First-principles data

With r2SCAN+rVV10, we obtain for the (102) surface plane of ordered Hg₀.₂₅Zn₀.₇₅Se (I4̄2m, no. 121) an ionization potential (IP) of 5.86 eV.
With r2SCAN, we obtain for Pu₂Hg₃Bi₃ (Pmmm, no. 47) an elastic shear modulus of 18 GPa and a Young's modulus of 49 GPa.
Calculations on β-MgMoO₄ with an optimally tuned hybrid with spin-orbit coupling yield a calculated electronic band gap of 6.28 eV. As measured, it has an optical gap of 4.97 eV (the energy at which the edge's Urbach tails converge, from 100 to 500 K, by optical absorption, on a single crystal).
With r2SCAN, we obtain for Hf2S (C2/m) a crystal density of 10.48 g/cc, an energy above the convex hull of competing phases of 209 meV per atom, a cohesive energy of 6.19 eV per atom and a Fermi-level density of states of 0.41 per eV per atom. When Hf2S (P63/mmc) is measured, the density is 11 g/cm³ (x-ray).
Calculations on the (010) surface of K3Au4 (Immm) with r2SCAN yield a surface energy per unit area of 0.16 J/m2.
With r2SCAN, we obtain for Ca3Au (Pnma) a crystal density of 4.00 g/cc, an energy above the convex hull of competing phases of 1 meV per atom, a cohesive energy of 2.92 eV per atom and a Fermi-level density of states of 0.87 per eV per atom.
Calculations on the (210) surface plane of HfWSi (Pnma, no. 62) with the study of adsorption in HSE06+D4 (starting from r2SCAN's structures) yield an O adsorption energy (HSE06+D4) of -2.12 eV.
With BEEF-vdW, on RPBE's structures, we obtain for the (110) surface plane of epsilon-Fe₅Al₈ a N adsorption energy (BEEF-vdW) of -1.20 eV.
With RPBE, we obtain for the (101̄0) surface plane of Ba₃NiRu₂O₉ (P6₃/mmc, no. 194) a DFT (RPBE) adsorption energy for H* of -0.69 eV, an E_ads of CH₃ (RPBE) of 0.66 eV and a relative adsorption energy Ead(H) − Ead(CH₃) at the RPBE level of -1.35 eV.
With r2SCAN, we obtain for RbRe3As2 (C2/m) a net magnetization of 0.00 μ_B/atom.
Calculations on AgIn₂SbTe₂ (I4̄m2, no. 119) with QSGW yield a QSGW direct band gap of 0.73 eV.
Calculations on S vacancy in HgCdSeS (R3m) with the study of a defect in DD-RSH-CAM (with r2SCAN+rVV10's lattice and size correction) yield a depth of the deepest anion vacancy level from the nearest band edge (DD-RSH-CAM) of 0.24 eV and an EC − ED (DD-RSH-CAM) of 0.24 eV.